B2 MnPd (No. 221), +2.4% biaxial strain parallel to (001), zero out-of-plane strain by HSE06 hybrid DFT (remark: not the ground state; without LO-TO splitting) → highest Γ-point phonon frequency 177 cm^-1
Pb3SnS2Se2 (R-3m) by DFT (PBEsol) (remark: without LO-TO splitting) → highest Γ-point phonon frequency 220 cm^-1
Heusler ZrAu2In by HSE06 hybrid DFT (remark: without LO-TO splitting) → highest Γ-point phonon frequency 138 cm^-1
MoPt2Co (P4/mmm) by EAM (force field) (remark: without LO-TO splitting) → highest Γ-point phonon frequency 224 cm^-1
monoclinic Rb2BaCd2O4 (rubidium barium cadmium oxide) (No. 12) by r2SCAN meta-GGA (remark: without LO-TO splitting) → highest Γ-point phonon frequency 487 cm^-1
A15 Mo3Sn (No. 223), +1.6% biaxial strain parallel to (110), zero out-of-plane strain by r2SCAN meta-GGA (remark: without LO-TO splitting) → highest Γ-point phonon frequency 230 cm^-1
Sc6AlN7 (Immm), +0.8% biaxial strain in the (001) plane by DFT (PBEsol) (remark: without LO-TO splitting) → highest Γ-point phonon frequency 681 cm^-1
orthorhombic As3 Ga3 In1 N1 (No. 25) by r2SCAN meta-GGA (remark: without LO-TO splitting) → highest Γ-point phonon frequency 421 cm^-1
BaSbO3 (R3) by DFT (PBEsol) (remark: without LO-TO splitting) → highest Γ-point phonon frequency 628 cm^-1; vs experiment: BaSbO3 (breathing-distorted cubic perovskite, Fm-3m): highest zone-centre phonon 672 cm⁻¹ (powder, Raman scattering)
Co2B (I4/mcm), +1.6% biaxial strain in the (001) plane, other dimensions held by r2SCAN meta-GGA (remark: without LO-TO splitting) → highest Γ-point phonon frequency 495 cm^-1
SrPbSSe (R3m) by DFT (PBEsol) (remark: without LO-TO splitting) → highest Γ-point phonon frequency 203 cm^-1
orthorhombic Ti-Mn compound Ti3Mn (No. 71), pressure: 1.5 GPa by DFT (PBEsol) (remark: without LO-TO splitting) → highest Γ-point phonon frequency 276 cm^-1